DFT results

Within r2SCAN+D3(BJ)-ATM, Zr3C in R-3m is found to have a cell volume per atom of 18.7 Å3/atom.
the (010) monoclinic WP2 surface in C2/m (4.7 Å slab) was studied in PET-OMat-S (machine-learned potential), where its surface formation energy equals 1.72 J/m².
Within HSE06, the (001) surface of V2MoO6 in P42/mnm (4.1 Å film) is found to have a calculated bandgap energy of 0.00 eV.
A 2D sheet of monoclinic Hf3S4Te2 in C2/m (number of layers: 1) was studied in rev-vdW-DF2, where its cleavage energy equals 0.27 J/m².
Within PBEsol, In substituting for Si in MgCu2SiS4 in Pmn21 (1 in 4) is found to have a substitution energy E_sub of 1.16 eV.
Within r²SCAN, monoclinic NiPSe3 in C2/m (remark: not the ground state) is found to have a total magnetic moment per atom of 0.40 μ_B/atom.
Within r²SCAN, orthorhombic Zr3Ga5 in Cmcm is found to have a cell volume per atom of 17.7 Å3/atom.
the (0001) rhombohedral TiPt2Al4 surface in R-3m (13.8 Å slab) was studied in HSE12s, where its total magnetic moment per atom equals 0.15 μ_B/atom.
A neutral S vacancy (site 4 of 4) in HgZn3S4 in Pm (32-atom cell, from the pure elements) was studied in MACE-MPA-0 (machine-learned potential), where its E_f equals 1.44 eV.
Within r²SCAN, a thin film exposing the (001) face of Mg2Zr2Zn (slab thickness of about 10 Å, indexed in the ordered cell, Mg atoms nearest the surface replaced with Cd) is found to have a WF of 3.54 eV.
the (010) monoclinic KNaTl2O2 surface in Cm (5.3 Å slab) was studied in SOGGA, where its E_vac − E_VBM equals 3.30 eV.
Within optB88-vdW, Ti substituting for Zr in Hf3Zr3FeBi2 in P31m (1 in 9) (remark: doubtful: it includes the strain energy of another functional's geometry) is found to have a substitution energy E_sub of 0.34 eV.
A substitutional germanium impurity at the gallium site (site 1 of 2) in tetragonal MgScGa6 in P4/mmm (substituted fraction x = 1/24) was studied in HSE06, where its mean density of states in a window of roughly ±0.4 eV centred on E_F equals 0.339 states/eV per atom.
Within r²SCAN, LaFe2PN in Cmcm is found to have a cell volume per atom of 13.4 Å3/atom.
Within r²SCAN, a neutral phosphorus interstitial in hexagonal LiSrP in P6_3/mmc (24-atom cell, μ_i = μ_i(pure element)) is found to have an E_f of 1.50 eV.
A thin film exposing the (0001) face of FeCo4 (~8 Å thick ({111} of the parent cubic lattice), outermost Co replaced by Pt) was studied in LDA (VWN), where its total magnetic moment per atom equals 1.53 μ_B/atom.
Within r²SCAN, a neutral N interstitial in Au2Cu in P-62m (27-atom cell) is found to have a mean density of states in a window of roughly ±0.4 eV centred on E_F of 0.293 states/eV per atom.
Within r²SCAN, the neutral scandium vacancy (4-fold site) in orthorhombic Ba2Sc2O5 in Ima2 (36-site supercell) is found to have an average outward displacement of the defect's nearest neighbors of 0.561 Å and a displacement d_max of the most displaced host atom of 1.617 Å.
A thin film exposing the (110) face of NiFe (thickness ≈ 10 Å, indexed as {110} in the underlying cubic cell) was studied in HSE06, where its total magnetic moment per atom equals 2.03 μ_B/atom.
Within rMS-RPBEl, the (010) orthorhombic Rb2LiAs surface in Cmcm (20.5 Å slab) is found to have an electron affinity of 2.21 eV.
Within HSE06, SrInP in P4/nmm is found to have a calculated bandgap energy of 0.00 eV.
The (101) surface of HfO2 in P42/nmc (11.7 Å film) was studied in r2SCAN+D3(BJ)-ATM, where its electron affinity equals 2.26 eV. In experiments on HfO2 (phase not stated), the electron affinity is 2.7 eV.
ZnP2 in Pna21 was studied in PET-OMat-S+D3(BJ) (machine-learned potential), where its cell volume per atom equals 19.4 Å3/atom. When ZnP2 (P41212) is measured, the volume is 19.99 Å³/atom (diffraction).
A neutral O vacancy (4-fold site) in BaSrBiSbO6 in R3 (30-atom cell) was studied in r2SCANh, where its calculated widest gap in the density of states around E_F equals 2.440 eV and its calculated E_LUMO − E_HOMO equals 2.440 eV.